DFT results

Calculations on WO3 in P4/nmm (-3.6% biaxial strain in the (100) plane) with HSE06 (remark: doubtful: the cell's symmetry or starting geometry may have kept it from a lower structure) yield a calculated energy band gap of 1.65 eV. When unstrained WO3 (phase not stated) is measured, the band gap is 2.8 eV (orthorhombic).
With LDA, we obtain for CaRu2P2 in Fmmm an electronic density of states near the Fermi level (within about 0.4 eV) of 0.326 states/eV per atom.
With PET-OMat-S (machine-learned potential), we obtain for MoRhPt2Al4 in P4mm an average volume per atom of 14.5 Å^3/atom.
Calculations on spinel MgV2O4 in Fd-3m (uniaxial [001] strain of +0.8%) with r2SCAN (remark: not the ground state) yield a magnetization M of 0.57 μB per atom.
With HLE17, we obtain for CoBi2O6 in P-31m (+2.4% axial strain along [0001] at fixed cross-section) an electronic density of states near the Fermi level (within about 0.2 eV) of 0.162 states/eV per atom, a spin polarisation near the Fermi level of -95.80 % and a largest atomic spin magnetic moment of 2.672 μ_B.
Calculations on RbCdP in P4/nmm with r2SCAN yield a hole conductivity effective mass (directional harmonic mean) of 0.527 m_e.
With r2SCAN+D3(BJ), we obtain for K4H3F in I4/mmm (at a pressure of 6 GPa) an average volume per atom of 16.9 Å^3/atom.
Calculations on Au2In2BiSb in P-4m2 ((001) biaxial strain, ε = +2%) with PBEsol (remark: without LO-TO splitting) yield a highest optical phonon frequency at Γ of 131 cm-1.
With r2SCAN, we obtain for Li3VTe4 in P-43m an average volume per atom of 35.6 Å^3/atom.
Calculations on cubic barium silicide ((111) biaxial strain, ε = -2%) with MACE-MPA-0 (machine-learned potential) (remark: without LO-TO splitting) yield a highest optical phonon frequency at Γ of 339 cm-1. Experimentally, BaSi2 (orthorhombic, Pnma) has a highest zone-centre phonon of 486 cm⁻¹ (film, Raman microscopy).
Calculations on Rb5ClI4 in Immm with MGGAC yield a me* of 0.41 m_e.
Calculations on Y2LuAuZn2 in P-3m1 with PET-OMat-S (machine-learned potential) yield an elastic constant C44 of 32.16 GPa, a νH of 0.285, a polycrystalline longitudinal sound velocity of 3.729 km s⁻¹, a S-wave velocity of the polycrystalline material of 2.043 km s⁻¹ and a Debye temperature from elastic constants of 240.2 K.
With r2SCAN+D3(BJ), we obtain for ZnCuO2 in P4/mmm an electronic density of states near the Fermi level (within about 0.4 eV) of 0.360 states/eV per atom, a highest phonon frequency at q = 0 for the cell used in the calculation of 485.6 cm-1 and a mixing energy relative to ZnO and CuO in the Fm-3m structure of 0.119 meV atom⁻¹.
With PET-MAD-S 1.6 (machine-learned potential), we obtain for CaAg4P2 in Cmmm (+1.6% biaxial strain in the (001) plane, other dimensions held) an E_strained − E_unstrained of 5.059 meV atom⁻¹ and an avg. in-plane stress (+ = tension) of 2.634 GPa.
With PBEsol, we obtain for Ca4ZnCd3Si4 in Imm2 an average volume per atom of 22.0 Å^3/atom.
Calculations on copper indium selenide (CuInSe2) in P3m1 with PBEsol yield an average volume per atom of 24.0 Å^3/atom. In the lab, CuInSe2 (I-42d) shows a volume of 24.30 Å³/atom (293 K, diffraction).